Computed values

HfZr₃O₈ (Pmm2) (under uniaxial strain of -1.6% in the [010] direction) was studied in GGA-PBEsol, where its volume per atom equals 11 Å^3/atom. AgCu2Sn (R3m) (at 8 GPa) was studied in GGA-PBEsol, where its volume per atom equals 15 Å^3/atom. Within GGA-PBE, Ti₄InAlO₂ (P6̄m2) is found to have a volume per atom of 14 Å^3/atom. Ca₂P (R3̄m) was studied in r²SCAN+rVV10, where its volume per atom equals 35 Å^3/atom. Within GGA-PBEsol, CdZn3S3Se (R3m) (+2% biaxial strain in the (0001) plane) is found to have a volume per atom of 22 Å^3/atom. Within PET-MAD-S 1.6+D3(BJ) (machine-learned potential), Cd₂ZnCl₆ (C2/m) is found to have a volume per atom of 23 Å^3/atom. Within PET-OMAD-S (machine-learned potential), ScInN₂ (C2/m) ((001) biaxial strain, ε = +0.8%) is found to have a volume per atom of 12 Å^3/atom. Experiment gives GeO2 (P3121) a volume of 13.54 Å³/atom (298 K, diffraction). hexagonal GeO₂ was studied in GGA-PBEsol, where its volume per atom equals 14 Å^3/atom. In experiments on Sr2VO4 (I4/mmm), the volume is 13.22 Å³/atom (diffraction). alpha-Sr₂VO₄ (I4/mmm) was studied in GGA-PBEsol, where its volume per atom equals 13 Å^3/atom. Within MACE-MPA-0 (machine-learned potential), Ba₂SrSn₃O₉ (P4/mmm) is found to have a volume per atom of 14 Å^3/atom. Ni₂AuSn (Fm3̄m) was studied in revPBE, where its volume per atom equals 15 Å^3/atom. Within r²SCAN+rVV10, SnPbZr₂O₆ (Pmm2) is found to have a volume per atom of 14 Å^3/atom. Ag₃CuNi₂Sn₂ (Amm2) was studied in PET-OMat-S (machine-learned potential), where its volume per atom equals 16 Å^3/atom. Mg₂AsCl (P3m1) ((0001) biaxial strain, ε = +1.2%) was studied in PBE+D3(BJ), where its volume per atom equals 23 Å^3/atom. Within GGA-PBEsol, Y₂AuP₃ (P6̄m2) is found to have a volume per atom of 21 Å^3/atom. Within GGA-PBE, Hf₄ZrC₄O (R3m) (under uniaxial strain of +1.6% in the [11̄00] direction) is found to have a volume per atom of 13 Å^3/atom. As measured, ScPt3 (Pm-3m) has a volume of 15.50 Å³/atom (diffraction). L12 ScPt₃ (Pm3̄m) was studied in GGA-PBEsol, where its volume per atom equals 15 Å^3/atom. As measured, unstrained Nb3Sb (Pm-3n) has a volume of 18.24 Å³/atom (diffraction). Within GGA-PBE, Nb3Sb (Pm-3n) (+1% uniaxial strain along [110]) is found to have a volume per atom of 19 Å^3/atom. Within MACE-MPA-0 (machine-learned potential), SiGe (R3̄m) ((0001) biaxial strain, ε = +0.75%) is found to have a volume per atom of 22 Å^3/atom. ErPt5 (P6/mmm) (-2.4% uniaxial strain along [11-20]) was studied in MACE-MPA-0 (machine-learned potential), where its volume per atom equals 18 Å^3/atom. Within GGA-PBEsol, CdZn₂In₂O₆ (R3m) ((112̄0) biaxial strain, ε = -1.6%) is found to have a volume per atom of 13 Å^3/atom. Within optB88-vdW, GaBSb2 (P-4m2) is found to have a volume per atom of 24 Å^3/atom. Pb₃Cd₃Sb₂WO₁₄ (P321) was studied in CHGNet 0.3.0 (machine-learned potential), where its volume per atom equals 17 Å^3/atom. Measurements on Se (P3121) find a volume of 26.10 Å³/atom (diffraction). Se (P3₁21) was studied in PBE+D3(BJ), where its volume per atom equals 24 Å^3/atom.